KCd4P3 (R-3m): theory against experiment

Lattice constant a: measured: 4.353 Å (200 K, diffraction) | calculated: r2SCAN meta-GGA 4.367 Å; DFT (PBEsol) 4.328 Å
Lattice constant c: measured: 35.381 Å (200 K, diffraction) | calculated: DFT (PBEsol) 35.11 Å; r2SCAN meta-GGA 35.66 Å
Volume: measured: 24.20 Å³/atom (200 K, diffraction) | calculated: r2SCAN meta-GGA 24.54 Å³/atom; PET-OMat-S (machine-learned potential) 25.28 Å³/atom; DFT (PBEsol) 23.74 Å³/atom; r2SCAN+rVV10 24.06 Å³/atom; DFT-LDA 22.92 Å³/atom; PET-OMAD-S (machine-learned potential) 23.77 Å³/atom; HSE06 hybrid DFT 24.75 Å³/atom; PBEsol+D3(BJ) 22.6 Å³/atom